First-principles data

Calculations on Sr$_2$Ca$_2$Mg$_2$P$_2$BiSb [Cm, monoclinic] with HSE06 yield a mean electron effective mass of 0.32 electron masses.

With r²SCAN, we obtain for Cu2ZnCdV2O8 [C2/m] a mean distance from Cd to its 6 nearest neighbours of 2.299 Å and a mean distance from Zn to its 6 nearest neighbours of 2.107 Å.

Calculations on hexagonal Ge$_2$Bi$_2$Te$_5$ with rVV10 yield a formation energy of -0.17 eV per atom. As measured, it has a formation enthalpy of -210 kJ/mol (powder, 298 K, EMF of concentration cells).

Calculations on TiTe [I4$_1$md, tetragonal] (on the lattice of HfTe) with PBEsol+DMFT yield a largest lasting moment of a d shell in the paramagnet of 0.250 μB, a largest instantaneous moment of a d shell of 1.746 μB and a mass enhancement of the quasiparticles of 1.338.

With PBEsol, we obtain for CsCl-type FeV (-3% biaxial strain in the (001) plane, other dimensions held) a net magnetic moment of 0.35 μB per atom. Experimentally, unstrained FeV (CuZn type, Pm-3m) has a saturation moment per atom of 0.49 μB (0 K, ordered state).

Calculations on In$_2$PSb [Cm, monoclinic] with SCAN+rVV10 yield a formation energy of -0.20 eV per atom.

Calculations on Ba2SrO3 [Immm] with MACE-MPA-0+D3(BJ) (machine-learned potential) yield a shear modulus (Hill average) of 41.99 GPa, a Young's modulus (Hill average) of 106.1 GPa, a Poisson's ratio (Hill average) of 0.263, a longitudinal speed of sound in a polycrystal of 4.781 km/s, a transverse speed of sound in a polycrystal of 2.710 km/s and an elastic Debye temperature of 331.3 K.

With AM05, we obtain for LaIn2 [Imma] (remark: doubtful: the average over energy may be far from the value at the Fermi level itself, and can even change the other way) a density of states within about 0.4 eV of the Fermi level of 0.669 states/eV per atom.